Simulation summary

Formula & Symmetry & System & experimental value & Theory & Remark & Result \\
\hline
Cu2 Ge5 Si1 Sr2 & Amm2, #38 & - & - & BLYP & - & density of electronic states g(E) within roughly 0.2 eV on either side of the Fermi level 0.226 states/eV per atom \\
Co1 Ru1 Ta2 & P4/mmm, #123 & - & - & SCAN & - & magnetic moment per atom 0.00 Bohr magnetons per atom \\
Fe2 Ge2 Y1 & I4/mmm, #139 & - & - & MACE-MPA-0 (machine-learned potential) & - & volume per atom 16.0 Å^3/atom \\
cubic titanium trialuminide & - & - & TiAl3 (D0_22, I4/mmm): Young's modulus = 215.7 GPa; TiAl3 (tI8, I4/mmm): shear modulus = 93 GPa (polycrystal, average of single-crystal constants) & optB88-vdW & - & density of electronic states g(E) within roughly 0.2 eV on either side of the Fermi level 0.613 states/eV per atom; mean magnitude of the group velocity on the Fermi surface 4.899 10⁵ m/s; G$_{VRH}$ 62.63 GPa; E$_{Hill}$ 154.8 GPa; elastic modulus C$_{11}$ 174.5 GPa; elastic modulus C$_{12}$ 59.33 GPa \\
ordered Ta$_{0.2}$Nb$_{0.8}$W & P4/mmm, #123 & - & - & r2SCAN & - & density of electronic states g(E) within roughly 0.2 eV on either side of the Fermi level 0.666 states/eV per atom; G$_{VRH}$ 70.32 GPa; E$_{Hill}$ 192.7 GPa; elastic modulus C$_{11}$ 373.7 GPa; elastic modulus C$_{12}$ 179.2 GPa; elastic modulus C$_{13}$ 184.3 GPa \\
iron telluride (FeTe) & Fm$\bar{3}$m, #225 & - & FeTe (P63/mmc): volume = 17.67 Å³/atom (diffraction) & AM05 & not the ground state & volume per atom 18.8 Å^3/atom \\
Au1 Fe1 Mn1 Pd1 & I$\bar{4}$m2, #119 & - & - & PBEsol+DMFT & - & largest persistent d-electron local moment in the paramagnet 3.778 μ_B; largest unscreened (instantaneous) d-shell local moment 3.888 μ_B \\
Pt2 S6 V1 & R$\bar{3}$, #148 & spins alternating (0001) planes & - & mBEEF & - & magnetic moment per atom 0.00 Bohr magnetons per atom \\
Cd2HgZnSe4 & Ima2 & - & - & HSE06 & - & crystal density 6.069 g/cm³; average distance from each atom to its closest neighbor 2.568 angstrom; unit-cell parameter a 8.527 angstrom; cell parameter along the b axis 8.548 angstrom; lattice parameter c 12.11 angstrom \\
rock salt gallium nitride & Fm$\bar{3}$m, #225 & - & GaN (P63mc): band gap = 3.45 eV (298 K, direct) & HSEsol+SOC & - & calculated band gap E$_g$ 1.99 eV \\
Pt1 S2 Se2 Ta1 & P2/m, #10 & - & - & optB88-vdW & doubtful: it includes the strain energy of another functional's geometry & ΔE$_f$ -0.67 eV/atom \\
Hf3 Pt1 Se8 & P$\bar{3}$m1, #164 & - & - & rev-vdW-DF2 & - & ΔE$_f$ -1.10 eV/atom \\
Rh1 Sn1 Te1 & P2$_1$/c, #14 & at 1.5 GPa & - & mBJ & - & calculated minimum direct band gap 0.406 eV \\
Au1 Cu2 Pd6 Sn3 & Pmmm, #47 & -1.5% biaxial strain in the (010) plane & - & PBEsol & - & density of electronic states g(E) within roughly 0.4 eV on either side of the Fermi level 0.444 states/eV per atom; strain energy 3.371 meV/atom; mean in-plane stress (negative in compression) -2.525 GPa \\
RhPt5Ni4 & P4/mmm & - & - & PBEsol & - & volume per atom 13.1 Å^3/atom \\
Ba1 Ga3 H3 Ra2 Si3 & R3, #146 & on the lattice of BaRa2Al3Si3H3 & - & PET-MAD-S 1.6 (machine-learned potential) & - & G$_{VRH}$ 27.45 GPa; E$_{Hill}$ 67.59 GPa; elastic modulus C$_{11}$ 89.42 GPa; elastic modulus C$_{12}$ 16.83 GPa; elastic modulus C$_{13}$ 26.80 GPa; elastic modulus C$_{33}$ 60.39 GPa \\
CsCl-type AgCd & - & +0.75% biaxial strain in the (001) plane & - & PBEsol & - & wavenumber of the lowest-lying optical phonon at the Brillouin zone centre (negative if imaginary) 134.7 cm⁻¹ \\
Mg3SSe2 & P3m1 & - & - & GW (G0W0@r2SCAN) & - & calculated band gap E$_g$ 4.47 eV \\
post-perovskite magnesium metasilicate & - & -1.2% uniaxial strain along [100] & - & r2SCAN+D3(BJ) & - & CBM effective mass 0.40 mₑ \\
Al1 Ga7 S3 Se5 & P3m1, #156 & - & - & LDA & - & calculated band gap E$_g$ 1.13 eV \\
Bi7 P1 S12 & Pm, #6 & - & - & r2SCAN+D3(BJ) & - & CBM effective mass 0.72 mₑ \\
As2 In3 P1 & Cm, #8 & - & - & PBEsol & - & configurational energy relative to the ordered Pm structure containing 44% unlike pairs 1.863 meV/atom \\
Al1 Ga1 Mg4 Pd2 & P$\bar{6}$, #174 & - & - & TPSS & doubtful: the k-mesh, or the interpolation on it, may be too coarse & density of electronic states g(E) within roughly 0.4 eV on either side of the Fermi level 0.290 states/eV per atom \\
Ir2 Nb1 Ni1 & Cmcm, #63 & - & - & PBEsol & - & crystal density 16.08 g/cm³; average distance from each atom to its closest neighbor 2.645 angstrom; unit-cell parameter a 5.473 angstrom; cell parameter along the b axis 9.317 angstrom; lattice parameter c 4.342 angstrom; mean distance between the nickel site and the 12 closest atoms 2.686 angstrom \\